Simulation summary

We ran r2SCAN meta-GGA on Zn5Ag (#123) (remark: doubtful: two programs disagree under PBEsol) and found that its softest optical mode frequency at q = 0 (negative if unstable) is 51.22 cm^-1.
When KBiTi2O6 (P4mm) is calculated with DFT-LDA (remark: doubtful: it includes the strain energy of another functional's geometry), the formation enthalpy is -2.75 eV per atom.
We ran SOGGA11-X on AgAl3P2Se2 (P-4m2) and found that its theoretical minimum vertical band gap is 4.079 eV.
We ran GGA-PBEsol on β-Sn and found that its DOS near EF (about ±0.2 eV) is 0.463 states/eV per atom, its ⟨vF⟩ is 12.85 10⁵ m/s, its isotropically averaged Drude plasma energy is 9.122 eV, its Drude plasma frequency for light polarized in the basal plane is 9.422 eV, its intraband plasma frequency ωp (E ∥ c) is 8.488 eV and its bulk resistivity × MFP, directional mean is 8.376 10⁻¹⁶ Ω m².
We ran r2SCAN meta-GGA on δ-AuSn (#194) (-0.5% [11-20] uniaxial strain) (remark: doubtful: the k-mesh, or the interpolation on it, may be too coarse) and found that its strain energy is 0.015 meV per atom and its uniaxial stress (tension positive) is -0.106 GPa.
When TlF (#129) is calculated with rVV10, the softest optical mode frequency at q = 0 (negative if unstable) is 37.89 cm^-1.
When Mg4HgO5 (#87) is calculated with DFT-LDA (remark: doubtful: it includes the strain energy of another functional's geometry), the formation enthalpy is -2.43 eV per atom.
We ran r2SCAN meta-GGA on cubic perovskite CsHgF3 (#221) (-2.4% (111) biaxial strain) and found that its average volume per atom is 19.1 A^3/atom. When unstrained CsHgF3 (Pm-3m) is measured, the volume is 19.09 Å³/atom (diffraction).
We ran GW (G₀W₀@HSE06) on TiRhAs (F-43m) (+2% uniaxial strain along [111]) and found that its theoretical minimum vertical band gap is 2.099 eV.
We ran GGA-PBEsol on Zn2BiSbO6 (#148) and found that its formation enthalpy is -1.40 eV per atom.
We ran DD-RSH-CAM on NaCaScF6 (P3) and found that its theoretical minimum vertical band gap is 13.47 eV.
When tetragonal rutile SnO2 is calculated with GGA-PBEsol, the formation enthalpy is -1.75 eV per atom. Measurements on it find a formation enthalpy of -580.7 kJ/mol (tetragonal, 298 K).
We ran DFT-LDA on MnP-type NiSi (Pnma) and found that its average volume per atom is 11.5 A^3/atom. As measured, NiSi (Pnma) has a volume of 12.09 Å³/atom (diffraction).
We ran r2SCAN meta-GGA on Mg2SiO4 (#164) (+1% (0001) biaxial strain) and found that its static dielectric constant κ is 8.0. In the lab, unstrained Mg2SiO4 (olivine, Pnma) shows a static permittivity of 6.
When RbGaBr6 (#1) is calculated with revTPSS (remark: doubtful: it includes the strain energy of another functional's geometry), the formation enthalpy is -1.02 eV per atom.
When Nb4B2SnSb (#187) (cell parameters taken from Nb4B2SnAs) is calculated with GGA-PBEsol, the phonon-limited basal-plane resistivity at 300 K is 19.99 uOhm cm, the ρph(300 K) along c is 16.11 uOhm cm, the e-ph coupling constant is 0.207 and the conduction-electron mean free path at 300 K is 14.11 nm.
We ran r2SCAN meta-GGA on Ba2Pb2P2O (#139) and found that its ρ_calc is 6.451 g/cm^3, its nearest-neighbor distance averaged over all atoms is 2.767 angstrom, its unit-cell edge length a is 4.898 angstrom, its unit-cell edge length c is 16.46 angstrom and its Pb-site bond length averaged over the 2 nearest neighbours is 2.449 angstrom.
When PdZn2 (#164) is calculated with vdW-DF3-opt2, the average volume per atom is 14.5 A^3/atom.
When Cd4AsPAt2 (#82) is calculated with r2SCAN meta-GGA, the me* is 0.08 m_0.
We ran GGA-PBEsol on YScIn2N4 (#99) (+1% (001) biaxial strain) and found that its theoretical minimum vertical band gap is 0.608 eV.
We ran r2SCAN meta-GGA on Ga3Al2As4Sb (#44) and found that its me* is 0.09 m_0.
We ran DFT-LDA on Ca2ZnHgAs2 (#8) (remark: doubtful: it includes the strain energy of another functional's geometry) and found that its CaZnAs–CaHgAs mixing energy (C2/m endmembers as reference) is -16.73 meV per atom.
We ran r2SCAN meta-GGA on Au6P3Te2Se (#8) and found that its formation enthalpy is 0.10 eV per atom.
When BaOsAsO6 (#149) is calculated with r2SCAN meta-GGA (remark: not the ground state; doubtful: two programs disagree under PBEsol), the maximum site-projected spin moment is 1.578 μ_B.
When SrMgCdN2 (#107) is calculated with LAK, the theoretical band gap is 0.22 eV.
When Ga6PSb5 (#156) is calculated with r2SCAN meta-GGA, the theoretical band gap is 0.00 eV.
When In3Al2SbTe6 (#12) is calculated with r2SCAN+SOC, the theoretical band gap is 0.00 eV.
When La2Cu2GeSn (#156) (cell parameters taken from Y2Cu2GeSn) is calculated with HSE06 hybrid DFT, the DOS near EF (about ±0.2 eV) is 0.120 states/eV per atom.
When Ni2CuSn (#139) (+2% (001) biaxial strain) is calculated with SCAN+rVV10, the average volume per atom is 12.7 A^3/atom. In the lab, unstrained Ni2CuSn (Fm-3m) shows a volume of 13.05 Å³/atom (diffraction).
We ran GGA-PBEsol on Pb2Cd2S3Te (#8) (-0.8% [010] uniaxial strain) and found that its strain energy is 0.292 meV per atom and its uniaxial stress (tension positive) is -0.474 GPa.
We ran GGA-PBEsol on HfTiWN3 (#107) and found that its isotropically averaged Drude plasma energy is 7.334 eV, its Drude plasma frequency for light polarized in the basal plane is 8.867 eV, its intraband plasma frequency ωp (E ∥ c) is 2.034 eV, its bulk resistivity × MFP, directional mean is 6.863 10⁻¹⁶ Ω m², its ρλ figure of merit for basal-plane transport is 4.827 10⁻¹⁶ Ω m² and its ρλ along the c-axis is 43.91 10⁻¹⁶ Ω m².
We ran HSE06 hybrid DFT on NiInSn (#46) (remark: doubtful: the cell and its end members may not have kept one structure) and found that its NiIn2–NiSn2 mixing energy (I4/mcm endmembers as reference) is -19.95 meV per atom.